compound & symmetry & case & observed & method & remark & result \\
\hline
F11 Fe6 O1 & Amm2, no. 38 & - & - & r²SCAN+U & - & largest local moment 3.97 Bohr magnetons; volume magnetization μ$_{0M}$ 0.05 T; E(lowest non-FM order) − E(FM) -46 meV per magnetic atom \\
Be2 Cs1 F8 Na1 Tl2 & P3m1, no. 156 & - & - & HSE06 & - & calculated smallest direct band-gap energy E$_{g}$,dir 5.81 eV; crystal density 4.74 g/cm3; decomposition energy (negative if stable) 62 meV/atom \\
BaCaP2Se6 & P21 & - & - & r²SCAN+rVV10 & - & crystal density 4.42 g/cm3; decomposition energy (negative if stable) 10 meV/atom; energy of cohesion 3.90 eV/atom \\
Ti-W-Mo-Ga compound Ti$_{4}$WMoGa$_{2}$ & P4/mmm, no. 123 & - & - & r2SCAN & - & crystal density 8.12 g/cm3; decomposition energy (negative if stable) 61 meV/atom; energy of cohesion 5.09 eV/atom; density of states at the Fermi energy 0.63 per eV per atom \\
K-Cu-Bi compound K$_{2}$CuBi & Cmcm, no. 63 & - & - & r²SCAN+rVV10 & - & formation energy per atom -0.3 eV/atom \\
Heusler Ru$_{2}$TiGa & Fm$\bar{3}$m, no. 225 & - & - & r2SCAN & - & crystal density 9.54 g/cm3; decomposition energy (negative if stable) -15 meV/atom; energy of cohesion 5.71 eV/atom; density of states at the Fermi energy 0.79 per eV per atom \\
B5 O1 Sc1 Ti3 & Cmcm, no. 63 & NSP calculation & - & r2SCAN & - & formation energy per atom -1.5 eV/atom \\
KNiCrF$_{6}$ (potassium nickel chromium fluoride) & F$\bar{4}$3m, no. 216 & - & - & r²SCAN+U+rVV10 & - & volume 13 A^3/atom \\
Y$_{2}$NbReN$_{6}$ (yttrium niobium rhenium nitride) & Pc, no. 7 & - & - & r2SCAN & - & magnetic moment per atom 0.0 μB/atom \\
NiMnSe$_{2}$ (nickel manganese selenide) & Pmma, no. 51 & - & - & r²SCAN+rVV10 & - & largest local moment 4.19 Bohr magnetons; volume magnetization μ$_{0M}$ 0.00 T; E(lowest non-FM order) − E(FM) -97.1 meV per magnetic atom \\
Mn2SeS & Pmmn & - & - & r²SCAN+rVV10 & - & crystal density 5.07 g/cm3; decomposition energy (negative if stable) 8 meV/atom; energy of cohesion 4.19 eV/atom \\
Na$_{4}$NiO$_{4}$ (sodium nickel oxide) & P$\bar{1}$, no. 2 & - & - & r2SCAN & - & volume magnetization μ$_{0M}$ 0.00 T; E(lowest non-FM order) − E(FM) -11 meV per magnetic atom \\
Ru-Sn compound RuSn$_{2}$ & I4/mcm, no. 140 & - & - & r2SCAN & - & magnetic moment per atom 0.0 μB/atom \\
spinel Dy$_{2}$CdS$_{4}$ & - & - & - & r2SCAN & - & volume 25 A^3/atom \\
Cd1 O3 Te1 & R$\bar{3}$, no. 148 & - & Cd1 O3 Te1 (phase not stated): formation enthalpy -645.6 kJ/mol (crystalline) & r²SCAN+rVV10 & - & formation energy per atom -1.2 eV/atom \\
Al1 Ca1 Gd1 O6 Ti1 & Pc, no. 7 & - & - & r²SCAN+U & the magnetic order is undecided & magnetic moment per atom 0.7 μB/atom \\
Rb$_{4}$Au$_{2}$O (rubidium gold oxide) & I4/mmm, no. 139 & - & - & r2SCAN & - & magnetic moment per atom 0.0 μB/atom \\
Tl$_{2}$Hg$_{3}$S$_{4}$ (thallium mercury sulfide) & C2/c, no. 15 & - & optical gap 2.05 eV (at an unstated temperature) & HSE06 & - & calculated E$_{g}$ 1.9 eV \\
Pd$_{2}$NiSi (palladium nickel silicide) & Pnma, no. 62 & - & - & r2SCAN & - & crystal density 9.33 g/cm3; energy of cohesion 4.84 eV/atom; density of states at the Fermi energy 0.258 per eV per atom \\
skutterudite IrAs$_{3}$ & - & - & - & r2SCAN & - & formation energy per atom -0.5 eV/atom \\
Th4Ni4Si7 & Cmcm & - & - & r2SCAN & - & formation energy per atom -0.8 eV/atom \\
Tl$_{2}$FeAlO$_{4}$ (thallium iron aluminum oxide) & I$\bar{4}$, no. 82 & - & - & r²SCAN+U & - & volume 16 A^3/atom \\
LiBeSb (lithium beryllium antimonide) & F$\bar{4}$3m, no. 216 & - & - & r2SCAN & - & formation energy per atom -0.2 eV/atom \\
La2 Mn3 O3 P3 Y1 & Cmme, no. 67 & u: 6.0, double counting: following, kelvin: 600 & - & PBEsol+DMFT at 600 K with U = 6 eV & - & DMFT magnetic-ion character of the band-edge states (lesser of the two edge values, 0 if there is no gap or a broad band defines it) 40 % \\